LDA run on PSi in R3m, No. 160 finished: volume = 19.5 Å³/atom; vs lab value: PSi (Cmc21): volume = 20.64 Å³/atom (293 K, diffraction)
SevenNet-l3i5 (machine-learned potential) run on Ag₂AlSe₆Sr₂Y in Cm, No. 8 finished: volume = 25.1 Å³/atom
MACE-MPA-0 (machine-learned potential) run on K₂O₆OsSr in Fm3̄m, No. 225 finished: volume = 16.4 Å³/atom
HSE06 run on AsGa₄NP₂ in I4̄2m, No. 121 finished: volume = 18.2 Å³/atom
PET-OMat-S (machine-learned potential) run on Ta2Nb3CN4 in P-6m2 finished: volume = 11.2 Å³/atom
MACE-MPA-0 (machine-learned potential) run on KTlCu4Nb2S8 in Pm, -1% biaxial strain in the (100) plane finished: volume = 24.2 Å³/atom
PET-OMat-S (machine-learned potential) run on CdCuVO4 in Cm finished: volume = 12.2 Å³/atom; vs lab value: CdCuVO4 (Cmcm): volume = 12.72 Å³/atom (diffraction)
PET-OMAD-S (machine-learned potential) run on marcasite-type N₂Ru, uniaxial [001] strain of +1.5% finished: volume = 8.9 Å³/atom
r2SCAN+rVV10+SOC run on Li₂NaRh₃Sn₃Zr₃ in Imm2, No. 44, 9 GPa finished: volume = 16.0 Å³/atom
PBEsol run on Ge₂Pd₂PtRu in P4̄m2, No. 115 finished: volume = 15.4 Å³/atom
mBEEF run on AgAuLaZn in R3m, No. 160 finished: volume = 22.3 Å³/atom
PBEsol run on AuO₂Y in R3̄m, No. 166 finished: volume = 16.2 Å³/atom